First-principles data

Crystal	Space group	System	Theory	Remark	Result	experiment
GeSiTiZr	Pm, No. 6	-	DFT-PBEsol	-	density of states within about 0.2 eV of the Fermi level 0.279 states/eV per atom	-
AgMo	Cmmm, No. 65	-2.4% uniaxial strain along [100]	DFT-PBEsol	-	volume 15.8 Å³ per atom	-
Mo₂S₂Sb	P2₁/m, No. 11	-1% uniaxial strain along [001]	DFT-PBE	-	lattice constant a 6.610 Å; lattice constant b 3.205 Å; lattice constant c 9.428 Å; density 6.527 g/cm³; mean distance to the nearest neighbour 2.466 Å; shortest distance from Mo to its first shell of neighbours 2.360 Å	Mo2S2Sb (P21/m): a = 6.509, b = 3.182, c = 9.355 Å (powder X-ray diffraction, on the paper's own axes)
ordered Sc₀.₅Ga₀.₅N	P4̄m2, No. 115	+1.5% uniaxial strain along [100]	GW (G0W0@PBEsol)	-	computed smallest direct gap 3.682 eV	-
Al₂BGaN₄	Cm, No. 8	-	PBE+D3(BJ)	-	lattice constant a 10.53 Å; lattice constant b 2.816 Å; lattice constant c 5.107 Å; density 4.184 g/cm³; mean distance to the nearest neighbour 1.748 Å; β of the conventional cell 93.33 °	-
LaBiAl2O6	P-3m1	-	DFT-PBE	-	lowest optical phonon at the zone centre (negative if imaginary) 63.87 cm⁻¹	-
fluorite CaF₂	-	-	SCAN	-	shear modulus (Hill average) 45.26 GPa; Young's modulus (Hill average) 117.3 GPa; elastic constant C11 176.3 GPa; elastic constant C12 55.59 GPa; elastic constant C44 37.28 GPa	shear modulus 43.1 GPa (273.1 K, Hill average of single-crystal constants), Young's modulus 110 GPa, C11 163.8 GPa (fluorite, single crystal, bending and torsion), C12 46.75 GPa, C44 33.7 GPa (single crystal, 298 K, adiabatic)
B2 AlRu	-	-	rVV10	-	volume 13.8 Å³ per atom	volume 13.39 Å³/atom (diffraction)
Ta3Nb3Pb2	R32	-	MACE-MPA-0 (machine-learned potential)	-	volume 19.1 Å³ per atom	-
CoFe₂Mn	R3̄m, No. 166	+2% uniaxial strain along [11-20], other dimensions held	MACE-MPA-0 (machine-learned potential)	-	energy relative to the unstrained cell 3.416 meV/atom; uniaxial stress, positive in tension 4.697 GPa	-
O₉Si₃Y₂	P6₃/mcm, No. 193	-	MACE-MPA-0 (machine-learned potential)	-	shear modulus (Hill average) 41.52 GPa; Young's modulus (Hill average) 112.0 GPa; Poisson's ratio (Hill average) 0.349; longitudinal speed of sound in a polycrystal 7.120 km/s; transverse speed of sound in a polycrystal 3.433 km/s; elastic Debye temperature 480.5 K	-
As₂BiGa₃	I4̄m2, No. 119	-	DFT (LDA)	-	formation energy -0.15 eV per atom	-
FeNi	P4/mmm	on the lattice of FePt	DFT-PBEsol	-	net magnetic moment 1.76 μB per atom	unstrained FeNi (alloy, Fm-3m): saturation moment per atom 1.64 μB (magnetic induction)
Pb2TiSiO6	P4/mmm	-	SevenNet-l3i5 (machine-learned potential)	-	formation energy -2.07 eV per atom	-
TmP	Fm-3m	-	MACE-MPA-0 (machine-learned potential)	not the ground state; without LO-TO splitting	highest zone-center phonon frequency 234 cm⁻¹	-
CoRuSi₆Ti	I4mm, No. 107	-	PET-OMat-S (machine-learned potential)	-	elastic constant C44 108.3 GPa	-